trigonal Pt4SSe6Te [#156] was studied in rVV10, where its bulk modulus B equals 54 GPa.

tetragonal W2RuPt [#123] was studied in WC, where its average band velocity magnitude at E_F equals 6.193 10⁵ m/s.

Within PBEsol, cubic BaSnF6 [#225] (under biaxial strain of +1.6% in the (111) plane) is found to have a strain-induced change in total energy of 0.241 meV per atom and an average in-plane stress (tensile positive) of 0.380 GPa.

Within r2SCAN+rVV10, rhombohedral GeSn2S3Se3 [#146] is found to have a formation energy per atom of -0.40 eV per atom.

Within PBEsol+DMFT, monoclinic Sc3CoRh2Pt6 [#12] (under biaxial strain of -2.4% in the (001) plane) is found to have a highest long-lived on-site d-electron moment in the paramagnetic (PM) phase of 1.509 μ_B, a largest instantaneous d-shell magnetic moment of 1.825 μ_B and a mass enhancement factor of 2.268.

Within MGGAC, trigonal V2Sn2S3Se5 [#156] (ferromagnetic) is found to have a calculated energy band gap of 0.00 eV.

Within HSE06, rhombohedral Cd7HgS7Se [#160] (+1% [0001] uniaxial strain) is found to have a calculated lowest direct band-gap energy E_dir of 1.075 eV.

Within r2SCAN, trigonal GaGeP [#156] is found to have a harmonic average of the effective mass of holes over crystal directions of 0.151 m_0 and a median ħω of optical transitions of 4.278 eV.

Within r2SCAN+D4, orthorhombic CO2 [#60] is found to have a formation energy per atom of -1.39 eV per atom.

Within rMS-RPBEl, tetragonal NpOs2Si2 [#139] is found to have an average volume per atom of 16.3 A^3/atom.

tetragonal VMnAl2 [#123] was studied in PBEsol, where its C13 equals 127.3 GPa, its C33 equals 134.8 GPa, its C44 equals 134.7 GPa, its largest local magnetic moment (spin contribution) equals 2.256 μ_B, its magneto-crystalline anisotropy energy per atom (positive values indicate an easy axis) equals 0.066 meV per atom and its K_u equals 0.791 MJ/m³.

MgZnMo2N4 [P-3m1] was studied in mTASK (remark: doubtful), where its electron effective mass equals 0.70 m_0.

tetragonal Nb7W [#139] was studied in PBEsol, where its calculated energy band gap equals 0.00 eV.

Nb11W [Immm] (+1.5% uniaxial strain along [010], other dimensions held) was studied in HSE06, where its average DOS within approximately ±0.4 eV of the Fermi level equals 1.119 states/eV per atom.

Within MACE-MPA-0 (machine-learned potential), cubic VCd3 [#221] is found to have an average volume per atom of 19.8 A^3/atom.

Within r2SCAN+rVV10, CdGe3Zn2O6 [Cmm2] (remark: doubtful: two programs disagree under rev-vdW-DF2) is found to have a unit-cell edge length c of 4.132 Å.

Within PET-OMat-S (machine-learned potential), Mn6O [P-31m] (remark: doubtful: it relaxed to a cell whose proportions differ from the given one's by over 8%) is found to have a bulk modulus B of 57 GPa.

tetragonal Ta2Ga [#139] was studied in PBEsol, where its bulk modulus B equals 188 GPa.

Within r2SCAN, orthorhombic Mo2Co3Al [#65] is found to have an average volume per atom of 12.3 A^3/atom.

Within PET-MAD-S 1.6 (machine-learned potential), tetragonal SrPtGa2Si [#107] (pressure: 5 GPa) is found to have an average volume per atom of 18.7 A^3/atom.

Within MS-B86bl, trigonal RbCuInF6 [#149] is found to have a formation energy per atom of -2.13 eV per atom.

tetragonal Ta4Nb3W [#123] was studied in r2SCAN-L (remark: doubtful: it includes the strain energy of another functional's geometry), where its formation energy per atom equals -0.02 eV per atom.

tetragonal PuSe2 [#129] was studied in LDA, where its average DOS within approximately ±0.2 eV of the Fermi level equals 2.297 states/eV per atom, its DOS spin polarization near E_F equals 92.85 % and its largest local magnetic moment (spin contribution) equals 4.977 μ_B.

Within r2SCAN, AlAsO4 [Cmcm] is found to have an average volume per atom of 10.5 A^3/atom. In experiments on AlAsO4 (P3121), the volume is 13.61 Å³/atom (173 K, diffraction).

Within MACE-MPA-0 (machine-learned potential), tetragonal RbCO [#139] is found to have a lowest optical-branch frequency at the BZ center (negative for an imaginary mode) of -183.6 cm-1.

Within PBEsol+D3, monoclinic Te [#15] (remark: doubtful: the gap is so narrow that the bands may be crossed or inverted) is found to have a calculated lowest direct band-gap energy E_dir of 0.216 eV. Measurements on Te (hexagonal, P3121) find a band gap of 0.33 eV.

Within SevenNet-l3i5 (machine-learned potential), CsTlRuF6 [F-43m] (remark: without LO-TO splitting) is found to have a top zone-centre optical mode of 533 cm-1.

Within MS-B86bl, hexagonal Ir3GaGe2 [#191] is found to have an average DOS within approximately ±0.2 eV of the Fermi level of 0.456 states/eV per atom.

triclinic LaPdO4 [#2] was studied in PET-OMat-S (machine-learned potential), where its Hill shear modulus equals 31.70 GPa, its Hill-averaged Young's modulus equals 84.86 GPa, its VRH Poisson's ratio equals 0.339, its isotropic aggregate V_P equals 4.663 km/s, its transverse acoustic velocity v_T in polycrystalline form equals 2.303 km/s and its θ_D from elastic constants equals 316.9 K.

Within MACE-MPA-0 (machine-learned potential), trigonal ScNb3C2P2 [#156] is found to have a formation energy per atom of -0.85 eV per atom.

Within HSE06, tetragonal CdSe [#136] (under biaxial strain of +1.5% in the (100) plane) is found to have a calculated lowest direct band-gap energy E_dir of 1.582 eV, a strain-induced change in total energy of 1.998 meV per atom and an average in-plane stress (tensile positive) of 0.751 GPa. Measurements on unstrained CdSe (P63mc) find a band gap of 1.73 eV (bulk).

Within HSE06, orthorhombic Na2CdBr4 [#65] (-2.25% [001] uniaxial strain) is found to have an a-axis lattice constant of 8.618 Å, a b-axis lattice constant of 12.01 Å, a unit-cell edge length c of 4.035 Å, a crystallographic density D_x of 3.803 g/cc, an average nearest-neighbor distance of 2.847 Å and a minimum distance from Cd to its nearest neighbors of 2.800 Å.